First-principles data

B2 uranium arsenide | r2SCAN meta-GGA | heat of formation: -0.94 eV/atom [experiment: UAs (Fm-3m): formation enthalpy -234.3 kJ/mol (298.15 K, National Bureau of Standards selected thermochemical value)]
MnCuLiSe₂ (space group I-4) | r2SCAN meta-GGA | heat of formation: -0.81 eV/atom